crystal	symmetry	system	method	remark	result	expt.
potassium zinc oxide K₄ZnO₃	Aea2, orthorhombic	-	DFT (r2SCAN)	-	computed band gap 1.95 eV	-
PaIr3Be	Pm-3m	(100) surface	DFT (r2SCAN)	-	surface energy γ 1.35 J/m²	-
Lu2Cu2In	P4/mbm	-	DFT (r2SCAN)	-	volume per atom 19.7 Å3/atom	-
OsSi₄P₄	P1, triclinic	gap: HSE06, wavelength: 589, thickness: 500	r2SCAN+rVV10 with independent particles and HSE06's gap, where absorption reaches 1 per μm	by direct transitions alone, 0.62 eV above the indirect gap	photon energy at which the absorption coefficient reaches 1 μm⁻¹ 2.71 eV	-
nitrogen-doped ZnSe with a dopant concentration of 10^16.5 cm⁻³, grown at 550 °C with anion share 0 and a hydrogen partial pressure of 10^0 bar	-	-	VASP (PBEsol)	-	log₁₀ of the free-hole density nh in cm⁻³ 15.18; acceptor ionization energy 0.0820 eV	-
K-Au-Sn compound KAu₄Sn₂	I4/mcm, tetragonal	-	DFT (PBE)	-	volume per atom 24.6 Å3/atom	KAu4Sn2 (I-4c2): volume = 22.86 Å³/atom (diffraction)
GaP with Be impurities at 10^18.95 cm⁻³, grown at 1000 °C under conditions corresponding to 0 on a scale from anion-poor (0) to anion-rich (1)	-	-	our DFT code (r2SCAN)	-	log₁₀ of the free-hole density nh in cm⁻³ 18.95; acceptor ionization energy 0.0392 eV; log10 of the compensating charge concentration in cm⁻³ 13.76; dopant supersaturation -0.341 eV	-
cesium lithium scandium chloride Cs₂LiScCl₆	R3̄m, rhombohedral	-	r2SCAN+rVV10	-	ΔEf -2.47 eV/atom	-
LuAsSe	P4/nmm	(001) surface	r2SCAN+rVV10	-	surface energy γ 0.56 J/m²	-
aluminum oxychloride	Pmmn, orthorhombic	-	r2SCAN+rVV10	-	ΔEf -2.69 eV/atom	formation enthalpy = -794.8 kJ/mol (powder, 298 K, solution calorimetry)
Zr-Cu-Au compound ZrCuAu₂	Fm3̄m, cubic	-	DFT (r2SCAN)	-	computed band gap 0.00 eV	-
As in the Cu matrix at +0.8 GPa and a temperature of 750 °C	-	-	our DFT code (LDA)	positive pressure is hydrostatic tension	Eb(solute–vacancy) 0.459 eV; impurity–vacancy exchange barrier 0.527 eV; ΔV_rel(solute) 4.77 Å³; common logarithm of the diffusion constant of the solute in cm²/sec -10.54	-
CdSb2O4	C2/m	-	DFT (r2SCAN)	-	ΔEf -1.38 eV/atom	-
Pb₂TlCl₂F₅	C2/m, monoclinic	(001) surface	r2SCAN+rVV10	-	surface energy γ 0.23 J/m²	-
three-coordinated vacancy in HfO₂ (Δμ(O) = −3 eV)	-	-	VASP (PBEsol, Makov-Payne)	-	first-electron lattice relaxation energy E_rel 1.08 eV; optical trap depth of the first electron 2.56 eV; EB 0.000 eV	-
cesium niobium bismuth antimonide CsNb₃Bi₂Sb₃	P6₃/mmc, hexagonal	-	r2SCAN+rVV10	-	density ρ 7.36 g/cm³; E_coh 4.17 eV/atom; DOS(EF) 0.509 per eV per atom	-
half-Heusler LiMgBi	F-43m	-	r2SCAN+rVV10	-	ΔEf -0.35 eV/atom	-
rubidium potassium platinum germanide RbKPtGe	P3m1, trigonal	-	r2SCAN+rVV10	-	total magnetic moment per atom 0.00 μ_B/atom	-
GaP with Mg impurities at 10^17 cm⁻³, grown at 900 °C under conditions corresponding to 0 on a scale from anion-poor (0) to anion-rich (1)	-	-	VASP (PBEsol)	an upper limit	log10 of the compensating charge concentration in cm⁻³ 12	-
rhodium oxyhydroxide	R3̄m, rhombohedral	(0001) surface	r2SCAN+rVV10	-	surface energy γ 0.81 J/m²	-
Sr-Pt-Be compound SrPtBe	P2₁3, cubic	-	r2SCAN+rVV10	-	ΔEf -0.61 eV/atom	-
barium copper sulfide BaCu₂S₂	I4/mmm, tetragonal	-	DFT (r2SCAN)	-	total magnetic moment per atom 0.00 μ_B/atom	-
Ag5Au3Sn4O12	P-62m	wavelength: 633, thickness: 10	DFT (r2SCAN)	-	plasma energy (minimum over polarisation directions) 0.86 eV; second-largest principal plasma energy ħω_p as a fraction of the largest 1; spectral width of the transparent region above the lowest plasmon frequency 1.58 eV; reflectivity R(λ = 633 nm) 20 %; plasmonic FOM (−Re ε/Im ε) at 633 nm 0.00; CIELAB L* 53	-
thorium palladium germanide ThPd₂Ge₂	I4/mmm, tetragonal	(103) surface	RPBE	-	ΔE_H (RPBE) 0.01 eV	-